F6PdTa (Fm-3m, No. 225) (under 2 GPa) was studied in PBEsol, where its V/N equals 18.6 Å3/atom.
Sr2Lu2O5 (P4/mmm) was studied in r2SCAN, where its V/N equals 16.0 Å3/atom.
Within PET-OMat-S (machine-learned potential), GeHfNi (Pnma, No. 62) is found to have a V/N of 15.4 Å3/atom.
AlB2LuO6 (R-3, No. 148) (ε_biax = +1.6% in the (0001) plane) was studied in HSE06, where its computed Eg (direct) equals 7.776 eV, its median of the optical transition energies equals 13.88 eV, its E(ε) − E(0) equals 6.187 meV per atom and its average in-plane stress (tensile positive) equals 6.721 GPa.
SSe5SnZr2 (Cm, No. 8) (+1.6% (001) biaxial strain, out-of-plane dimension fixed) was studied in HSE06+D3(BJ), where its computed electronic band gap equals 0.51 eV.
Within HSE06, AlCl6Ni (C2/m, No. 12) (ε_biax = +4.5% in the (100) plane) is found to have a computed electronic band gap of 0.82 eV.
GaLa4Zn2 (R-3m, No. 166) was studied in PBEsol (remark: without LO-TO splitting), where its top zone-centre optical mode equals 140 1/cm.
Within r2SCAN, LaSiBi2 (P4/mmm) is found to have an enthalpy of formation of -0.31 eV per atom.
Within PBEsol, Li2BaSiO4 (lithium barium orthosilicate) (I-42m, No. 121) is found to have a G_VRH of 38.13 GPa, a VRH Young's modulus of 100.5 GPa, a stiffness matrix element C11 of 147.6 GPa, a stiffness matrix element C12 of 76.03 GPa and a stiffness matrix element C13 of 61.70 GPa.
Within LDA, Cs4KP2Rb (P-6m2, No. 187) is found to have a V/N of 37.3 Å3/atom.
Ni5Mn3 (I4/mmm) was studied in PBEsol+SOC, where its computed electronic band gap equals 0.00 eV.
Within HSE06, In2GaAlSe4 (I-4) (on the lattice of In2GaAlS4) is found to have an average distance from each atom to its closest neighbor of 2.515 Å and an average nearest-neighbor distance at the 2-coordinate Se site of 2.357 Å.
Within rVV10, FeMn2Ni9 (P-3m1, No. 164) is found to have a magnetization M of 1.22 μB/atom.
CS14 (R-3m, No. 166) (under 0.5 GPa) was studied in r2SCAN+D3(BJ), where its harmonic average of the effective mass of holes over crystal directions equals 2.478 m0.
Within PBE0, CdLi2Te2 (P21/m, No. 11) (under 0.5 GPa) is found to have a computed electronic band gap of 2.00 eV.
CuInMn2S4 (I-42m, No. 121) was studied in r2SCAN+rVV10, where its max. atomic spin moment ms equals 4.303 μ_B.
Within rVV10, HI2Sc (R3m, No. 160) is found to have a harmonic average of the effective mass of holes over crystal directions of 1.493 m0.
Cu4STe3 (P4mm, No. 99) was studied in TM, where its electronic DOS in a window of about ±0.2 eV centered on the Fermi energy equals 0.582 states/eV per atom.
ZnTe (zinc telluride) (Pnma, No. 62) (under 0.5 GPa) was studied in r2SCAN, where its electron effective mass m* equals 0.29 m0. Experimentally, ZnTe (F-43m) at ambient pressure has an electron mass of 0.13 m_e.
Within SCAN, AsLiSSe (Cm, No. 8) (ε_biax = +1% in the (100) plane) is found to have a harmonic average of the effective mass of holes over crystal directions of 0.325 m0, an E(ε) − E(0) of 0.865 meV per atom and an average in-plane stress (tensile positive) of 0.870 GPa.
Within OFR2, Mo3Nb5 (P4/mmm, No. 123) (under 20 GPa) is found to have a V/N of 15.4 Å3/atom.
NbO8TiV2 (P2/m, No. 10) (under 2.5 GPa) was studied in LAK, where its electronic DOS in a window of about ±0.4 eV centered on the Fermi energy equals 0.303 states/eV per atom, its spin polarisation in the vicinity of the Fermi level equals 94.75 % and its max. atomic spin moment ms equals 1.436 μ_B.
Within MACE-MPA-0 (machine-learned potential), KO6SnTa2 (Fm-3m, No. 225) is found to have a lowest q = 0 optical phonon frequency ν_opt (minus sign if imaginary) of -74.63 1/cm.
AgAsF4 (P4/mmm, No. 123) was studied in HSE06, where its theoretical density equals 5.399 g/cm³, its average distance from each atom to its closest neighbor equals 2.252 Å, its lattice parameter a equals 3.657 Å, its unit-cell edge length c equals 5.953 Å and its average nearest-neighbor distance at the 8-coordinate As site equals 2.195 Å.
Co4PtSi5 (P4/m) was studied in r2SCAN, where its magnetization M equals 0.25 μB/atom.
Within EAM (force field), Au5Ta (P4/mmm, No. 123) (+1.5% uniaxial strain parallel to [100]) is found to have a V/N of 17.4 Å3/atom.
AgBC4P4 (P-43m, No. 215) was studied in HSE06, where its V/N equals 27.8 Å3/atom.
Within r2SCAN, Rb2NaCoH6 (P-3m1) (+2.4% shear strain between [0001] and [1-100]) is found to have a median of the optical transition energies of 6.837 eV, an E(ε) − E(0) of 0.149 meV per atom and a shear stress component of 0.111 GPa.
2H-silver aluminum oxide ([0001], [11-20] shear strain component = +2.25%) was studied in PBEsol+D3(BJ), where its electron effective mass m* equals 0.49 m0.
Au3Cu (Pmmn, No. 59) was studied in HSE06, where its V/N equals 16.3 Å3/atom. In the lab, Au3Cu (Pm-3m) shows a volume of 17.07 Å³/atom (diffraction).
Within SevenNet-0 (machine-learned potential), In5TiZr4 (P4/mmm, No. 123) is found to have an enthalpy of formation of -0.29 eV per atom.
Within PBEsol, InBiNb2O8 (I-4) is found to have an enthalpy of formation of -2.23 eV per atom.